DFT results

Task: estimate the rSCAN result for manganese pyroarsenate (C2/m) (FM state).
Answer: maximum site-projected spin moment 4.560 μB

When unstrained MgCu2SiSe4 (Pmn21) is measured, the volume is 21.98 Å³/atom (293 K, diffraction).
Q: What does CHGNet 0.3.0 (machine-learned potential) give for MgCu2SiSe4 (Pmn21) (-0.5% uniaxial strain along [010])?
A: The volume per atom is 22.5 Å3/atom.

Task: estimate the PET-MAD-S 1.6 (machine-learned potential) result for NbPd2Au (R-3m).
Answer: elastic modulus C44 34.58 GPa, Poisson's ratio (Hill) 0.442, polycrystalline longitudinal sound velocity 3.619 km s⁻¹, polycrystalline shear wave velocity 1.170 km s⁻¹ and Debye temperature derived from elastic moduli 155.6 K

Task: estimate the rev-vdW-DF2 result for Sr3Bi2Se6 (R-3m) (-2.4% axial strain in the [1-100] direction).
Answer: electron effective mass m* 0.22 m₀

Q: What does HSE06 give for Ag2ZnSiSeTe3 (Cm)?
A: The volume per atom is 28.6 Å3/atom.

Q: What does r²SCAN give for CaRuC (P4/nmm) (at a pressure of 1.5 GPa)?
A: The volume per atom is 18.5 Å3/atom.

Task: estimate the r²SCAN result for TiAlBr6 (R-3).
Answer: volume per atom 26.1 Å3/atom

Task: estimate the r2SCAN+rVV10 result for LaY2Co2B2O3 (I4/mmm).
Answer: N(E) within ~0.2 eV of EF 0.287 states/eV per atom

Task: estimate the PET-OMAD-S (machine-learned potential) result for WGe4C5 (R3m) (remark: without LO-TO splitting).
Answer: highest Γ-point phonon frequency 762 cm^-1

Task: estimate the mBEEF result for Y4GaAlN6 (C2/m) (in the Y4GaScN6 lattice).
Answer: electron effective mass m* 0.38 m₀

Q: What does MS-PBEl give for Zr5Te4 (I4/m)?
A: The N(E) within ~0.2 eV of EF is 0.598 states/eV per atom.

Task: estimate the HSE06 result for CaSn2S3 (P-3m1) (at a pressure of 4.5 GPa).
Answer: volume per atom 22.9 Å3/atom

Task: estimate the r2SCAN0 result for Li2Ta2SeTe3 (P3m1) (at a pressure of 4 GPa).
Answer: volume per atom 19.9 Å3/atom

Q: What does mBJ give for CsHgTlCl6 (P312) (+3% uniaxial strain along [11-20], other dimensions held)?
A: The theoretical E_gap is 3.20 eV.

Task: estimate the HSE06+D3 result for C2Cl6Zn (P21/c) (at a pressure of 2 GPa).
Answer: lattice parameter a 5.404 Å, b lattice parameter 8.622 Å, cell parameter along the c axis 9.975 Å, crystallographic density Dx 2.504 g/cm³, nearest-neighbor distance averaged over all atoms 1.784 Å and average distance from the Cl site to the atoms in its nearest-neighbour shell 1.764 Å

Task: estimate the optB86b-vdW result for MoRh5 (Cmmm) (remark: doubtful: it includes the strain energy of another functional's geometry).
Answer: enthalpy of formation -0.17 eV/atom

Q: What does LDA give for LuCuSSe (C2/m) (remark: doubtful: it includes the strain energy of another functional's geometry)?
A: The enthalpy of formation is -1.31 eV/atom.

Task: estimate the MACE-MPA-0 (machine-learned potential) result for LaCuPO (R-3m).
Answer: GH 47.40 GPa, Hill Young's modulus EH 124.8 GPa, elastic modulus C11 174.1 GPa, elastic modulus C12 85.92 GPa, elastic modulus C13 74.90 GPa and elastic modulus C33 200.8 GPa

Task: estimate the PBEsol result for Nb8Sn3AuC4 (Imm2) (at a pressure of 6 GPa).
Answer: theoretical E_gap 0.00 eV

Task: estimate the r2SCAN+SOC result for V2NbGe2 (P4/mbm).
Answer: volume per atom 14.9 Å3/atom

Q: What does AM05 give for Ti2Ru6C (Fm-3m) (remark: doubtful: it includes the strain energy of another functional's geometry)?
A: The enthalpy of formation is -0.28 eV/atom.

Q: What does HSE06 give for Cd2Sn2Se3Te (P4mm) (in the Pb2Sn2Se3Te lattice)?
A: The theoretical E_gap is 0.00 eV.

Q: What does rev-vdW-DF2 give for WV2C (Cmcm)?
A: The volume per atom is 11.3 Å3/atom.

Task: estimate the HSE06 result for SbInF6 (R-3) (ε_biax = -2.25% in the (0001) plane) (remark: doubtful: it relaxed to a cell whose proportions differ from the given one's by over 8%).
Answer: theoretical E_gap 4.26 eV